Crystal, Space group, System, Functional, Remark, Result, measured
Ta3Ti3WIr5, "Cmmm, no. 65", 2:2 superlattice, PBEsol+SOC, doubtful: it includes the strain energy of another functional's geometry, formation energy per atom -0.6 eV atom⁻¹, -
TaPt2, "Cmcm, no. 63", -, MS2, -, density of states within about 0.4 eV of the Fermi energy 0.415 states/eV per atom, -
IrIn4, "Fmmm, no. 69", -, GGA-PBEsol, -, formation energy per atom 0.0 eV atom⁻¹, -
TlKS, "Pnma, no. 62", -, r²SCAN, -, average volume per atom 30 A^3/atom, -
Pd2AlCu, Pmma, 4 + 4 superlattice, r²SCAN, -, average volume per atom 14 A^3/atom, -
WCo4Cu, F-43m, -, GGA-PBEsol, -, average volume per atom 11 A^3/atom, -
Pt4CoNi, "P4/nmm, no. 129", -, OFR2, doubtful: it includes the strain energy of another functional's geometry, formation energy per atom -0.1 eV atom⁻¹, -
AgGaSe2, P-4m2, -, optPBE-vdW, -, "c44 18.98 GPa; Poisson's ratio (Voigt–Reuss–Hill average) 0.358; polycrystalline longitudinal sound velocity 3.607 km s⁻¹; speed of sound (shear waves, polycrystal) 1.695 km s⁻¹; Debye temperature (elastic) 191.5 K", "AgGaSe2 (chalcopyrite, I-42d): Debye temperature 156 K"
WZ GaAs, -, -, GFN1-xTB (tight binding), -, average volume per atom 24 A^3/atom, GaAs (F-43m): volume 22.59 Å³/atom (diffraction)
HfScRu, Pmma, 2 + 2 superlattice, GGA-PBEsol, -, average volume per atom 18 A^3/atom, -
Sr2SbBr, "R-3m, no. 166", -, PBEsol+D3, -, average volume per atom 34 A^3/atom, -
LaAgPb, "P63mc, no. 186", -, r²SCAN, -, average volume per atom 28 A^3/atom, -
Ga2S2Te, "I41md, no. 109", -, DSH, -, onset of the high-absorption region (α ≥ 10/μm) 3.821 eV; reflectance at 589 nm 18.33 %; refractive index at 589 nm 2.497; optical extinction coefficient at a wavelength of 589 nm 0.000; refractive index at 193 nm 2.578; optical extinction coefficient at a wavelength of 193 nm 1.917, -
TiCoCu, "Cmcm, no. 63", -, r²SCAN, -, calculated band gap 0.0 eV, -
rock salt InSe, "Fm-3m, no. 225", -, MACE-MPA-0 (machine-learned potential), -, incompressibility 34 GPa, "bulk modulus 51.2 GPa (rock-salt, high-pressure phase, extrapolated to zero pressure, powder XRD)"
In2SeSH2, "P1, no. 1", 1:1 superlattice, M05, -, calculated band gap 3.3 eV, -
Th2CuAgAs2O2, "P-4m2, no. 115", -, r²SCAN, -, formation energy per atom -2.1 eV atom⁻¹, -
BaSrAt4, "P-3m1, no. 164", 1:1 superlattice, HSE06+D3, -, average volume per atom 53 A^3/atom, -
Li3AgH4Se2S2, "P1, no. 1", 1:1 superlattice, HSE, -, calculated band gap 3.6 eV, -
ZrTaV4, F-43m, 1 + 1 superlattice, PET-MAD-S 1.6 (machine-learned potential), -, "GH 43.12 GPa; isotropic Young's modulus in the Voigt–Reuss–Hill (VRH) scheme 116.7 GPa; ω_max(Γ) of the simulation cell 246.5 cm-1; Poisson's ratio (Voigt–Reuss–Hill average) 0.353; polycrystalline longitudinal sound velocity 4.763 km s⁻¹; speed of sound (shear waves, polycrystal) 2.271 km s⁻¹", -
BSe, -, "two-dimensional structure, two monolayers stacked with a 180° twist, selenium above selenium", N12-SX, -, EA 2.5 eV, -
LiSmTe2, "R-3m, no. 166", -, GGA-PBEsol, -, D_calc 5.996 g cm⁻³; mean nearest-neighbour distance 3.034 angstrom; lattice parameter a 4.403 angstrom; length of lattice vector c 20.42 angstrom; mean Li–neighbor distance (6 nearest neighbors) 3.009 angstrom, -
MgGeSbAs, P-4, 2 + 2 superlattice, HSE, -, formation energy per atom -0.2 eV atom⁻¹, -
TaFe2Ni2Zn, Imm2, 1 + 1 superlattice, GGA-PBEsol, -, "GH 83.66 GPa; isotropic Young's modulus in the Voigt–Reuss–Hill (VRH) scheme 220.4 GPa; ω_max(Γ) of the simulation cell 418.2 cm-1; Poisson's ratio (Voigt–Reuss–Hill average) 0.317; polycrystalline longitudinal sound velocity 5.345 km s⁻¹; speed of sound (shear waves, polycrystal) 2.764 km s⁻¹", -